Simulation summary

Compound	Symmetry	Case	Method	Ionization energy [eV]	experiment
InN4Sc2Y	I4/mmm	(100) face, 4.6 Å film	PBEsol	3.54	-
scheelite-type GeO4Zr	-	(001) face, 5.3 Å film	MS2	7.53	-
columbite O2Ti	-	(010) face, 11.2 Å film	SCAN	7.45	O2Ti (phase not stated): ionisation energy 7.3 eV
AsIMg2	R3m	(11-20) face, 11.2 Å film	HSE06@PBE	5.40	-
ordered InP0.4Sb0.6	Imm2	(100) face, 8.9 Å film	LDA	4.97	-
N2SiZn	R3m	(11-20) face, 6.1 Å film	LDA	5.88	-
GaInNSb	R3m	(11-20) face, 3.9 Å film	r2SCAN	5.27	-
ordered Sc0.5Al0.5N	P3m1	(11-20) face, 8.3 Å film	r2SCAN	4.37	-
PbSb2O6-type CaO6Sb2	P-31m	(11-20) face, 5.3 Å film	PBE	7.15	-
α-GeS	-	isolated sheet, 3 layers	LDA	5.13	GeS (orthorhombic (GeS-type, Pnma)): ionisation energy 5.7 eV (photoemission)
AlGaPSb	R3m	(11-20) face, 6.2 Å film	PBEsol	5.10	-
AsB	P63/mmc	isolated sheet, 4 layers	rev-vdW-DF2	5.19	-
rutile F2Mg	-	(001) face, 13.7 Å film	HSE06+D3(BJ)	9.56	-
alpha-quartz O2Si	P3221	(0001) face, 5.5 Å film	PBE0@PBE	10.04	O2Si (amorphous): ionisation energy 9.4 eV
HgMg2O4Zn	Amm2	(010) face, 15.9 Å film	r2SCAN	5.81	-
HNaS	P21/m	(001) face, 11.6 Å film	r2SCAN	5.47	-